Simulation summary

* Ba2TiSnO6 in Fm-3m, biaxially strained by -1.2% in the (001) plane: r2SCANh computed smallest direct gap 4.467 eV
* LiSiNO in Pca21: PBE+D3(BJ) computed smallest direct gap 5.853 eV
* LaHf2TaO8 in I-4: DFT-PBE computed smallest direct gap 4.018 eV
* CuSbTe2O8 in Pm, on the lattice of CuSbSe2O8: hybrid DFT (HSE06) (remark: doubtful: the step to a band edge, which was taken from another method's bands, may not hold here) computed smallest direct gap 1.001 eV
* Mg2ZnO3 in P-3m1, biaxially strained by +2% in the (0001) plane: PBE0@PBE computed smallest direct gap 4.878 eV
* GeSi2N4 in Pm, biaxially strained by +2.4% in the (001) plane: HSE06@PBE computed smallest direct gap 5.102 eV
* Ba3Al2ZrO8 in Cm, in the Ba3Al2TiO8 lattice: DFT-PBEsol computed smallest direct gap 3.331 eV
* Sb2WO6 in Aea2, +4.5% biaxial strain in the (010) plane, other dimensions held: DFT-PBEsol computed smallest direct gap 2.027 eV [measured: Sb2WO6 (P-1): band gap = 2.38 eV (nanostructure, UV-vis absorption edge of a suspension)]